Within r2SCAN+rVV10, ordered HfI0.5Cl2.5 in #38 is found to have a density of 4.79 g/cm³, an energy above competing phases of 40 meV/atom and a cohesive energy of 4.52 eV/atom.
Sr3NiRu2O9 in #15 was studied in a study of an altermagnet's splitting in HSE06 (with r2SCAN's k-mesh correction) (remark: from a coarse k-mesh), where its mean altermagnetic splitting in HSE06 equals 0.018 eV.
Fe7Ga in #225 was studied in r²SCAN, where its net moment equals 2.36 μB per atom.
AgUF6 in #132 was studied in r2SCAN+U, where its density equals 6.35 g/cm³.
Within BEEF-vdW against the same mixture, NaLiBa2F6 in #14 (compare: mixture) (remark: relaxed again to a b axis 9% longer than its try's) is found to have an energy in BEEF-vdW above the mixture of its competing phases of 33 meV per atom.
Within PBE, MgMn2Ti2O8 in P-1 is found to have a net moment of 0.00 μB per atom.
Within PBE, MnBe3 in #65 is found to have a density of 3.81 g/cm³, an energy above competing phases of 249 meV/atom, a cohesive energy of 3.71 eV/atom and a states at Fermi level of 0.51 per eV per atom.
ScNiSi in #62 was studied in derived from the RPA on formation and cohesion (on PBEsol's orbitals), where its heat of formation per weight by the RPA equals 1.908 kJ/g.
Within r2SCAN+rVV10, Tl3TaSe4 in #217 is found to have an energy of formation of -0.68 eV per atom.
Mn(OH)Cl in #186 was studied in r2SCAN+U+rVV10, where its net moment equals 0.00 μB per atom.
Within HSE06, ordered GeSe0.5S0.5 in #26 is found to have a calculated least direct gap of 1.61 eV. In experiments on GeSe0.5S0.5 (alloy, Pnma), the smallest direct gap is 1.38 eV (polarised absorption and photoreflectance).
AgVO3 in #15 was studied in PBE, where its density equals 4.27 g/cm³, its energy above competing phases equals -23 meV/atom and its cohesive energy equals 5.15 eV/atom. In the lab, AgVO3 (orthorhombic) shows a density of 5200 kg/m³.
Er2Ir5B2 in #166 was studied in PBE, where its density equals 16.18 g/cm³, its energy above competing phases equals -20 meV/atom and its states at Fermi level equals 0.37 per eV per atom.
Within r2SCAN+rVV10, Ba5In2Sn in #140 is found to have a net moment of 0.21 μB per atom.
Li2AgLuCl6 in #149 was studied in r²SCAN, where its energy of formation equals -1.95 eV per atom.
MgSc2Cl6 in #43 was studied in r²SCAN, where its calculated band gap equals 0.23 eV.
Within r²SCAN, LiGe in #141 is found to have a volume of 15.7 Å³ per atom. In experiments on LiGe (I41/a), the volume is 17.23 Å³/atom (293 K, diffraction).
Within r2SCANh, Na2SrTa2O7 in #139 is found to have an energy of formation of -2.96 eV per atom.
Within r²SCAN, Ba2RhO4 in I4/mmm (remark: the magnetic order is undecided) is found to have a net moment of 0.16 μB per atom.
Within r²SCAN, Lu2Ni2Pb in #71 is found to have an energy of formation of -0.43 eV per atom.
Within r²SCAN, Mg5Pb in R3 is found to have a calculated band gap of 0.00 eV.
Within r²SCAN, CaLuAgTe3 in #160 is found to have a volume of 31.5 Å³ per atom.
Within r2SCAN+rVV10, Ca3GaP3 in #62 is found to have a density of 2.99 g/cm³, an energy above competing phases of -25 meV/atom and a cohesive energy of 4.11 eV/atom.
V2MoO6 in P42/mnm was studied in r²SCAN, where its volume equals 10.3 Å³ per atom.
Within HSEsol, ordered AgTe0.5S1.5 in #9 is found to have a calculated band gap of 2.15 eV.
Within HSE06, Rb2PtO2 in #71 is found to have a net moment of 0.00 μB per atom.
ScSiTe3 in R-3 was studied in r2SCAN+rVV10, where its volume equals 30.5 Å³ per atom.
Within r²SCAN, K2InAlTe4 in #82 is found to have a volume of 38.5 Å³ per atom.
Li4HgS3 in C2/m was studied in r²SCAN, where its net moment equals 0.00 μB per atom.
Cs3CoF6 in I4/m was studied in r2SCAN+U, where its calculated band gap equals 2.60 eV.
Within r2SCAN+U, KFe2F6 in #74 is found to have a calculated band gap of 0.87 eV.
Ag2CuNbSe4 in #23 was studied in vdW-DF-cx, where its calculated excess of a free layer's least direct gap over its band gap equals 0.41 eV, its depth of a free layer's highest filled level below the vacuum's equals 5.17 eV, its step in the vacuum level across a free layer equals 0.00 eV, its calculated excess of a free layer's band gap over the crystal's equals 0.06 eV and its net moment of a free layer equals 0 μB per nm².